DFT results

DFT-PBE predicts that GaAl2SbAs2 in I-4m2 (at 4 GPa) (remark: doubtful) has a static dielectric constant κ of 13.4.
DFT-PBE gives double perovskite strontium copper tungstate a length of lattice vector a of 5.446 Å, a length of lattice vector c of 8.668 Å, a mass per unit volume of 6.700 g/cc, a nearest-neighbor distance averaged over all atoms of 2.087 Å, a shortest Cu nearest-neighbour distance of 1.994 Å and a first-shell Cu bond distance (max.) of 1.994 Å. Measurements on it find a = 5.429, c = 8.415 Å (diffraction).
PBE+D3(BJ) predicts that TaTi2SnSe8 in P2/m (at 2 GPa) (remark: doubtful) has a density of states N(E) averaged over approximately EF ± 0.4 eV of 0.365 states/eV per atom.
MACE-MPA-0 (machine-learned potential) gives GaAlAsBi in I212121 (+1% biaxial strain in the (001) plane) an average volume per atom of 28.3 Å³ per atom.
DFT (LDA) gives ScMnO3 in P6_3/mmc, #194 a density of states N(E) averaged over approximately EF ± 0.2 eV of 0.139 states/eV per atom, a degree of spin polarisation around EF of -29.98 % and a maximum local spin moment of 2.895 Bohr magnetons. As measured, ScMnO3 (hexagonal YMnO3 type, P63cm) has an ordered moment of 4 μB (for Mn, approximate, neutron diffraction).
DFT-r2SCAN gives Zn4Se3Te in P3m1, #156 an average volume per atom of 24.2 Å³ per atom.
GLLB-SC gives O3-NaCoO2 in R-3m (+2.4% uniaxial strain along [1-100]) a computed Eg^dir of 2.496 eV.
DFT-PBEsol gives 4H-zinc sulphide ((0001) plane strained biaxially by -0.8%) a (0001) out-of-plane strain of 0.520 %.
PBE+D3(BJ) predicts that AlB4P5 in Cm, #8 (remark: doubtful) has an orientationally averaged effective hole mass (harmonic average) of 0.349 m_e.
SCAN predicts that silver cobalt oxide in P4/mmm, #123 (under 4 GPa) (remark: not the ground state) has a net magnetic moment μ of 0.76 μ_B/atom.
DFT-PBE gives PbCd5SeTe5 in P3m1, #156 an effective mass of electrons of 0.26 m_e.
r2SCAN+rVV10 predicts that K2CuCl4 in P4/mmm, #123 (remark: not the ground state; doubtful) has an orientationally averaged effective hole mass (harmonic average) of 1.808 m_e.
DFT-HSE06 gives TiZrS4 in P-3m1, #164 a computed bandgap of 1.00 eV.
DFT-PBEsol predicts that Ba2TiMnO6 in Fm-3m, #225 (remark: not the ground state) has a net magnetic moment μ of 0.30 μ_B/atom.
PET-OMat-S (machine-learned potential) gives TaVN2 in Pmm2, #25 (remark: without LO-TO splitting) a highest Γ-point phonon frequency of 622 1/cm.
DFT-PBE gives Cd3ZnO4 in P-1, #2 (Cm atomic arrangement) a length of lattice vector a of 3.288 Å, a cell parameter along the b axis of 5.714 Å, a length of lattice vector c of 5.728 Å, a mass per unit volume of 7.637 g/cc and a nearest-neighbor distance averaged over all atoms of 2.269 Å.